Calculated properties

## orthorhombic Ga3PAs2 [Imm2, orthorhombic], under uniaxial strain of -2.25% in the [001] direction
GW (G₀W₀@PBEsol) results
calculated lowest direct bandgap: 1.327 eV

## macedonite (lead(II) titanate)
GW (G₀W₀@LDA) results
calculated lowest direct bandgap: 3.748 eV

## monoclinic ordered Ge0.375Si0.625 [Cm, monoclinic], +3% [100] uniaxial strain, lateral dimensions fixed
DFT (r2SCAN) results
calculated lowest direct bandgap: 1.010 eV

## InSbCl3I3 [P3], on the lattice of BiSbCl3I3
HSE06@PBE results
calculated lowest direct bandgap: 3.008 eV

## monoclinic VNbO5 [Cc, monoclinic], +4.5% [001] uniaxial strain, lateral dimensions fixed
DFT (PBE) results
calculated lowest direct bandgap: 2.128 eV

## monoclinic zinc tin trioxide [C2/m, monoclinic], at 6 gigapascals
PBE0@PBE results
calculated lowest direct bandgap: 3.316 eV
experiment: ZnSnO3 (R-3) at ambient pressure: band gap = 3.7 eV (powder, optical absorption)

## trigonal MoWSe3Te [P3m1, trigonal]
DFT (PBE) results
calculated lowest direct bandgap: 1.360 eV

## InAlPSb [Pmm2]
GW (G₀W₀@PBE) results
calculated lowest direct bandgap: 0.730 eV

## orthorhombic ordered Hf0.75Zr0.25O2 [C222, orthorhombic]
hybrid DFT (HSE06) results
calculated lowest direct bandgap: 5.951 eV

## trigonal PtZrS2Se2 [P3m1, trigonal]
hybrid DFT (HSE06) results
calculated lowest direct bandgap: 1.190 eV

## rhombohedral SnZn2SiO6 [R3, rhombohedral], applied [0001]–[1-100] shear of +2.25%
PBE0@PBE results
calculated lowest direct bandgap: 4.359 eV

## tetragonal CaLiAgS2 [I-4m2, tetragonal]
HSE06@PBE results
calculated lowest direct bandgap: 2.068 eV

## hexagonal zinc monosulfide [P63/mmc, hexagonal]
mBJ results
calculated lowest direct bandgap: 3.260 eV
experiment: ZnS (β, F-43m): band gap = 3.6 eV (0 K)

## monoclinic HfSSe [P21/m, monoclinic], under uniaxial strain of -1.6% in the [001] direction
DFT (PBE) results
calculated lowest direct bandgap: 0.672 eV

## hexagonal trilithium arsenide [P63/mmc, hexagonal]
HSE06@PBE results
calculated lowest direct bandgap: 2.563 eV

## monoclinic Al2Ga2GeO8 [Cm, monoclinic], under uniaxial strain of +1% in the [001] direction
DFT (PBE) results
calculated lowest direct bandgap: 2.939 eV

## monoclinic AlSc2InN4 [P2/m, monoclinic]
DFT (PBEsol) results
calculated lowest direct bandgap: 1.470 eV

## Y2GaInN4 [R3m], on the lattice of Y2ScInN4
DFT (PBEsol) results
calculated lowest direct bandgap: 1.155 eV

## trigonal lanthanum yttriate [P3m1, trigonal], in the unit cell of LaScO3
DFT (PBEsol) results
calculated lowest direct bandgap: 4.360 eV

## half-Heusler LiMgP [F-43m], +0.5% uniaxial strain along [110]
DFT (LDA) results
calculated lowest direct bandgap: 2.506 eV

## Sc2Ge2Se5 [P-3m1]
GW (G₀W₀@PBEsol) results
calculated lowest direct bandgap: 1.069 eV

## AlBN2 [P-6m2], at 1.5 GPa
GW (G₀W₀@PBE) results
calculated lowest direct bandgap: 3.493 eV

## orthorhombic SiCN2H5BrCl2 [Pmm2, orthorhombic]
DFT (LDA) results
calculated lowest direct bandgap: 1.129 eV

## Ag2AlInTe4 [I-4], -1.6% biaxial strain in the (001) plane
DFT (PBE) results
calculated lowest direct bandgap: 0.575 eV